DFT results

Compound	Symmetry	Case	Theory	Remark	Result	measured
Ca6AuIn	C2/m	-	r²SCAN+rVV10	doubtful: it includes the strain energy of another functional's geometry	enthalpy of formation -0.3 eV atom⁻¹	-
Ba6SiGeO10	I-42m, #121	-1% biaxial strain in the (110) plane	MACE-MPA-0 (machine-learned potential)	-	E_strained − E_unstrained 1.498 meV atom⁻¹; direction-averaged in-plane stress σ_ip (positive for tension) -1.366 GPa	-
W3MoS8	Pmm2, #25	-2.4% biaxial strain in the (010) plane	GW (G0W0@PBE)	-	computed VBM–CBM gap 1.3 eV	Mo0.25W0.75S2 (alloy, P63/mmc): band gap = 2.27 eV (1 layer, 300 K, scanning tunnelling spectroscopy)
TiSSe	P3m1	on the lattice of HfSSe	optB88-vdW	-	computed direct band gap 0.314 eV	-
NbWV2S8	Imm2, #44	-	GGA-PBEsol	-	electronic density of states near the Fermi level (within about 0.4 eV) 0.621 states/eV per atom	-
ScAsSe2Te	-	ultrathin sheet, on the lattice of ScSbSe2Te	GGA-PBEsol	without LO-TO splitting	highest-frequency Γ mode without LO–TO splitting 245 cm⁻¹	-
YHf2V	Pmm2, #25	-	GGA-PBE	-	lattice constant a 3.324 Å; unit-cell parameter b 4.906 Å; c-axis lattice parameter 5.498 Å; crystallographic density D_x 9.202 g/cc; mean NN distance 3.030 Å	-
Mo4S5SeTe2	P3m1, #156	-	PBE+D3(BJ)	-	electronic density of states near the Fermi level (within about 0.4 eV) 0.115 states/eV per atom	-
AlSb	-	+2% biaxial strain in the (001) plane	GGA-PBE	without LO-TO splitting	highest-frequency Γ mode without LO–TO splitting 296 cm⁻¹	unstrained AlSb (F-43m): highest zone-centre phonon = 319 cm⁻¹ (infrared reststrahlen reflectivity)
beta-NiAl	-	at 4.5 GPa	WC	-	electronic density of states near the Fermi level (within about 0.2 eV) 0.405 states/eV per atom; mean magnitude of the group velocity on the Fermi surface 7.081 10⁵ m/s	-
Zr6CoAlSb	P-62c, #190	-	GGA-PBEsol	-	electronic density of states near the Fermi level (within about 0.4 eV) 0.977 states/eV per atom; energy relative to the P-6 ordering 2.220 meV atom⁻¹	-
CsRbO	F-43m, #216	-	r²SCAN	-	enthalpy of formation -1.1 eV atom⁻¹	-